PET-OMAD-S (machine-learned potential) predicts that cubic boron nitride (+3.6% [001] uniaxial strain, lateral dimensions fixed) (remark: without LO-TO splitting) has a highest Γ-point phonon frequency of 1008 cm⁻¹. When unstrained BN (F-43m) is measured, the highest zone-centre phonon is 1054 cm⁻¹.

DFT (PBEsol) predicts that Sr2TiRuO6 (space group I4/m) (at 10 GPa) (remark: without LO-TO splitting) has a highest Γ-point phonon frequency of 860 cm⁻¹.

DFT (PBEsol) predicts that In5NP3As (space group Imm2) (-2% uniaxial strain along [100]) (remark: without LO-TO splitting) has a highest Γ-point phonon frequency of 403 cm⁻¹.

HSE03+SOC predicts that SrCaHf2O6 (space group Imm2) (remark: without LO-TO splitting) has a highest Γ-point phonon frequency of 818 cm⁻¹.

HSE06 hybrid DFT predicts that rock-salt gallium(II) telluride (space group Fm-3m) (+6.75% shear deformation between [001] and [110]) (remark: without LO-TO splitting) has a highest Γ-point phonon frequency of 83 cm⁻¹. Experiment gives unstrained GaTe (monoclinic layered, C2/m) a highest zone-centre phonon of 283 cm⁻¹ (single crystal, 300 K, micro-Raman).

DFT (PBEsol) gives CaZn<sub>4</sub>Se<sub>5</sub> (space group I-4m2) (remark: without LO-TO splitting) a highest Γ-point phonon frequency of 282 cm⁻¹.

PBE0 predicts that CsGeSbI<sub>6</sub> (space group P312) (at 1 GPa) (remark: without LO-TO splitting) has a highest Γ-point phonon frequency of 168 cm⁻¹.

SevenNet-0 (machine-learned potential) gives TbSBr (space group P4/nmm) (remark: without LO-TO splitting) a highest Γ-point phonon frequency of 297 cm⁻¹.